According to r2SCAN, a (11-20)-oriented ZrNb₂CrC₄ surface in No. 160 (d_slab = 4.7 Å) has a N(E) within ~0.2 eV of E_F of 0.326 states/eV per atom, a spin polarization near E_F of 25.66 % and a maximum spin magnetic moment on a single atom of 2.183 μB.
According to rev-vdW-DF2, the neutral point defect V(Sr) in Ba₈Sr₆Ir in No. 148 (30-atom cell, μ_i = μ_i(pure element)) (remark: doubtful: it includes the strain energy of another functional's geometry) has an energy of formation of 1.02 eV.
According to PBEsol, Ca substituting for Na in NaC2O2 in P21/c (1 in 8) has a substitution energy of -0.88 eV.
At the HSE06 level, a (110)-oriented TiCu₈ surface in No. 139 (d_slab = 10.9 Å) shows a N(E) within ~0.2 eV of E_F of 0.505 states/eV per atom.
At the r2SCAN level, a (110)-oriented half-Heusler TbPtSb surface (d_slab = 4.6 Å) (remark: doubtful: the cell isn't fully relaxed) shows a calculated energy band gap of 0.00 eV.
According to MS1, Ni₂CuIn in No. 139 has a N(E) within ~0.2 eV of E_F of 0.390 states/eV per atom and an average band velocity magnitude at E_F of 6.251 10⁵ m/s.
At the HSE06 level, a (100)-oriented SrMgIn₃ surface in No. 119 (d_slab = 9.3 Å) (remark: doubtful) shows a N(E) within ~0.2 eV of E_F of 0.379 states/eV per atom.
At the PBEsol level, a (100)-cut slab of MgCdZn₄O₆ (thickness ≈ 13 Å, indexed as {001} in the underlying tetragonal cell, Sn substituted for the outermost Zn) shows a calculated minimum direct energy gap of 1.630 eV.
When LaSe2 (P21/c) is measured, the band gap is 1.06 eV (film, optical transmission). According to HSE06, S substituting for Se (site 4 of 4) in LaSe2 in Pma2 (1 in 16) has a calculated largest gap near E_F of 0.790 eV and a calculated highest occupied to lowest unoccupied eigenvalue gap of 0.790 eV.
At the AM05 level, BaSrGe2N4 in I-4 shows an electron effective mass of 0.31 m₀.
According to PBEsol, a (110)-cut slab of CaMgY₂ (~8 Å thick, indexed on the ordered crystal's axes, outermost Ca replaced by Sr) has a mean NN distance of 3.265 Å, a separation of the outermost nuclei along the surface normal of 6.152 Å and a substituent–host nearest-neighbor distance in the film of 3.787 Å.
According to r2SCAN, a neutral As-on-Bi antisite in Bi2AsSe in R-3m (28-atom cell) has an average outward displacement of the defect's nearest neighbors of -0.056 Å and a greatest distance moved by any host atom of 0.292 Å.
At the PET-MAD-S 1.6 (machine-learned potential) level, Al₂Ga₄NP₃As₂ in No. 6 shows a V/N of 19.4 Å³ per atom.
At the r²SCAN+rVV10 level, a (100)-oriented Ru₂AlP surface in No. 63 (d_slab = 7.7 Å) shows a specific surface energy of 2.42 J/m2.
According to rev-vdW-DF2, a neutral Cr-on-Al antisite (next to 12 Al) in CrAl7 in Fm-3m (32-atom cell) (remark: doubtful) has a total spin magnetic moment of the cell of 12.26 μB.
At the r2SCAN level, the neutral point defect V(Na) (site 3 of 3) in Na₃LuCl₆ in No. 146 (30-site supercell) shows a total spin magnetic moment of the cell of 1 μB and a maximum spin magnetic moment on a single atom of 0.143 μB.
According to BLYP, a neutral Rh vacancy in Zr4RhGa in I422 (24-atom cell) has a N(E) within ~0.4 eV of E_F of 1.089 states/eV per atom.
At the MVS level, TiNbPdZn in No. 99 shows a N(E) within ~0.2 eV of E_F of 0.783 states/eV per atom and an average band velocity magnitude at E_F of 2.605 10⁵ m/s.
At the AM05 level, the neutral point defect Al(Cu) in C16 Al₂Cu (supercell of 24 atoms, under aluminum-rich conditions) (remark: doubtful: it includes the strain energy of another functional's geometry) shows an energy of formation of 0.47 eV.
At the r2SCAN level, a (101)-oriented Y₃CuZn₂ surface in No. 123 (d_slab = 6.6 Å) shows a mean NN distance of 2.827 Å, a slab thickness d between the centres of the outermost atoms of 6.164 Å and a min. internuclear distance of 2.556 Å.
At the optB88-vdW level, the point defect Ti(Ta) (site 1 of 2) in 6R-tantalum diselenide in No. 160 (on 1 of 8 sublattice sites) (remark: doubtful: the cells may differ in a second way, such as a distortion that only some of them made, so their differences needn't come from the stated change) shows a N(E) within ~0.4 eV of E_F of 0.566 states/eV per atom.
According to PBEsol, Cu₂HgGeTe₃S in No. 8 has an enthalpy of mixing ΔH_mix from the I-42m end members Cu₂HgGeS₄ and Cu₂HgGeTe₄ of 17.68 meV atom⁻¹.
According to MACE-MPA-0 (machine-learned potential), Sc₃ZrO in No. 8 has a bulk modulus of 89 GPa.
According to HSE06, the neutral point defect V(C) (next to 2 Ta and 4 Ti) in Ti₂TaNbC₄ in No. 47 (32-site supercell) has a N(E) within ~0.4 eV of E_F of 0.251 states/eV per atom.
At the MS-PBEl level, the neutral point defect S(Se) in a sheet of Sn₃S₄Se₂ (36-site supercell) (remark: doubtful) shows a VBM depth below vacuum of 6.44 eV.
At the PBEsol level, a (110)-cut slab of Ca₂Sn₂AsP (~12 Å thick, outermost Ca replaced by Sr) shows a N(E) within ~0.2 eV of E_F of 0.287 states/eV per atom.
At the PET-OMat-S (machine-learned potential) level, the point defect Sm(La) in LaSb₅O₁₂ in No. 166 (on 1 of 4 sublattice sites) shows a substitution energy of 0.54 eV.
At the PET-MAD-S 1.6 (machine-learned potential) level, Cu5Zn2Al in I4/mmm shows a Hill-averaged shear modulus G_H of 55.16 GPa, a Young's modulus E in the Hill approximation of 143.6 GPa, an elastic stiffness c11 of 154.8 GPa, an elastic stiffness c12 of 100.4 GPa, an elastic stiffness c13 of 107.5 GPa and an elastic stiffness c33 of 147.5 GPa.
At the r2SCAN level, HfNiGe in No. 186 shows a N(E) within ~0.2 eV of E_F of 0.226 states/eV per atom.
According to r²SCAN+D3(BJ)-ATM, the point defect O(N) in Y₂SnN in No. 194 (on 1 of 8 sublattice sites) has a substitution energy of -2.17 eV.
According to BLYP, CdSnPSb in No. 9 (remark: doubtful: it includes the strain energy of another functional's geometry) has a heat of formation of -0.07 eV per atom.
At the r²SCAN+D4 level, BeCdZn₂S₄ in No. 8 shows a heat of formation of -0.99 eV per atom.